{"formula": "Mg4STe3", "sg": "P3m1", "xc": "vdW-DF-cx", "atomic volume [Å³ per atom]": 31.1}
{"formula": "LuSiNO2", "sg": "Imma", "xc": "r2SCAN", "atomic volume [Å³ per atom]": 9.4}
{"formula": "Bi2Te3 (dibismuth tritelluride)", "sg": "Fdd2", "xc": "GFN1-xTB (tight binding)", "remark": "doubtful: it relaxed to a cell whose proportions differ from the given one's by over 8%", "atomic volume [Å³ per atom]": 29.0, "experiment": "Bi2Te3 (R-3m): volume = 33.95 Å³/atom (diffraction)"}
{"formula": "CuZnAlSe3", "sg": "Cm", "xc": "PBEsol", "atomic volume [Å³ per atom]": 21.6}
{"formula": "Cu7Cd", "sg": "Fm-3m", "xc": "PET-OMat-S (machine-learned potential)", "atomic volume [Å³ per atom]": 12.9}
{"formula": "Ba2SO", "sg": "C2/m", "case": "P2/m order with 25% unlike pairs", "xc": "HSE06", "atomic volume [Å³ per atom]": 25.8}
{"formula": "NdRh6Ge4", "sg": "P-6m2", "case": "at 12 GPa", "xc": "PBEsol", "atomic volume [Å³ per atom]": 14.6}
{"formula": "TiSnTaS6", "sg": "P3m1", "case": "+0.5% uniaxial strain along [11-20]", "xc": "rVV10", "atomic volume [Å³ per atom]": 21.1}
{"formula": "LaV2", "sg": "P6/mmm", "xc": "HSE06", "remark": "not the ground state; doubtful: it relaxed to a cell whose proportions differ from the given one's by over 8%", "atomic volume [Å³ per atom]": 21.4}
{"formula": "Fr2PdF6", "sg": "Fm-3m", "xc": "PBEsol", "atomic volume [Å³ per atom]": 21.0}
{"formula": "ZnSbP", "sg": "P3m1", "xc": "HSE12", "atomic volume [Å³ per atom]": 20.1}
{"formula": "V2MnAl", "sg": "P42/mmc", "xc": "LAK", "atomic volume [Å³ per atom]": 13.0}